At the rVV10 level, the point defect S_I (site 2 of 3) in ZrI2Cl (No. 38) (1 in 16) shows a substitution energy E_sub of -0.55 eV.

At the DFT-HSE06 level, the point defect Ge_In (site 1 of 5) in In5GaPSb5 (No. 8) (1 in 15) (remark: doubtful) shows a substitution energy E_sub of 1.24 eV.

According to PET-MAD-S 1.6 (machine-learned potential), the (001) surface of Sc4CSn2 (No. 139) (22.2 Å film) has a surface formation energy of 0.78 J m⁻².

According to DFT-HSE06, MgCd3STe3 (R3m) has a formation energy per atom of -0.72 eV/atom.

At the DFT-r2SCAN level, a neutral O vacancy in Cd2SiO4 (Fddd) (28-atom cell) shows an average displacement of first-nearest-neighbor atoms away from the defect site of -0.152 Å and a maximum atomic displacement in the host lattice of 0.369 Å.

At the DFT-PBEsol level, the point defect Mg_Mn in NbVMn2 (No. 123) (12.5% Mg) shows a mean density of states in a window of roughly ±0.4 eV centred on EF of 0.683 states/eV per atom.

At the DD-r2SCANH level, the point defect Si_S (site 2 of 3) in Ag3PS4 (No. 31) (1 in 16) shows a calculated energy separation between the highest filled and lowest empty states of 0.900 eV.

At the r2SCAN+SOC level, the (110) surface of MgHfPtPd (No. 216) (6.8 Å film) shows a mean density of states in a window of roughly ±0.2 eV centred on EF of 0.594 states/eV per atom.

At the rVV10 level, a two-dimensional crystal of SiC (No. 160) (1 layer) shows a cleaving energy of 0.42 J m⁻².

According to MACE-MPA-0 (machine-learned potential), V substituting for Nb in TiNbRu2 (P4/mmm) (1 in 8) has a substitution energy E_sub of 0.05 eV.

At the r2SCAN+SOC level, the point defect Se_Te (next to 3 Ge and 3 Sc) in a sheet of ScGeTe3 (1 in 12) shows an electron work function of 5.42 eV.

At the SevenNet-0 (machine-learned potential) level, AuAg4In (Cmmm) shows a lowest zone-center optical phonon frequency (negative if imaginary) of 50.96 cm^-1.

At the DFT-HSE06 level, MnAt2 (C2/m) shows a calculated largest gap near EF of 2.766 eV, a calculated energy separation between the highest filled and lowest empty states of 2.766 eV and a largest local magnetic moment (spin contribution) of 4.703 Bohr magnetons.

According to DFT-r2SCAN, a (111) film of CoPt3 (about 11 Å thick, with Zn for the outermost Co) has a magnetic moment of 0.48 μ_B/atom.

At the DFT-r2SCAN level, Te substituting for Se in a sheet of Mg2SeI2 (1 in 7) shows a substitution energy E_sub of 0.94 eV.

At the DFT (LDA) level, the point defect v_P× (site 1 of 6) in GaB2P3 (No. 8) (24-atom cell) (remark: doubtful: the moment doesn't fit the electron count, so bands are partly filled on this k-mesh) shows a net magnetic moment of the simulation cell (spin only) of 0.801 Bohr magnetons and a largest local magnetic moment (spin contribution) of 0.195 Bohr magnetons.

At the DFT-HSE06 level, the point defect Cs_K in K2H4CdCr2O10 (No. 2) (16.7% Cs) shows a calculated largest gap near EF of 4.334 eV and a calculated energy separation between the highest filled and lowest empty states of 4.334 eV.

At the DFT-r2SCAN level, a (010)-oriented slab of MnIr5 (about 11 Å thick, with Co for the outermost Ir) (remark: doubtful) shows an electron work function of 4.22 eV.

At the BEEF-vdW level, the (100) surface of BaZn3Ga (I4mm) (9.0 Å film) (remark: doubtful: it includes the strain energy of another functional's geometry) shows a surface formation energy of 0.67 J m⁻².

According to BEEF-vdW, the point defect H_i× in YAuSi (No. 62) (24-atom cell, from the pure elements) (remark: doubtful: it includes the strain energy of another functional's geometry) has a formation energy of 0.13 eV.

According to DFT-PBEsol, the (010) surface of CdZn3S3Se (No. 8) (5.9 Å film) has a VBM depth below vacuum of 6.09 eV.

Experiment gives SnSe (Pnma) a = 11.48, b = 4.15, c = 4.43 Å (orthorhombic Pnma layered, ceramic, 300 K, Pnma setting, XRD, on the paper's own axes) and a density of 6.18 g/cm³ (theoretical (fully dense) density). At the rev-vdW-DF2 level, alpha-SnSe (Pnma) shows a lattice constant a of 11.66 Å, a b of 4.205 Å, a unit-cell edge length c of 4.431 Å, a ρ of 6.042 g/cm^3, a mean nearest-neighbour distance of 2.775 Å and a mean Sn–neighbor distance (3 nearest neighbors) of 2.817 Å.

According to DFT-PBEsol, V9W (No. 11) has a bulk modulus K of 209 GPa.

At the r2SCAN+rVV10 level, the point defect Ir_Ti in 1T-TiSe2 (1 in 9) (remark: doubtful: the average over energy may be far from the value at the Fermi level itself, and can even change the other way) shows a mean density of states in a window of roughly ±0.4 eV centred on EF of 0.228 states/eV per atom.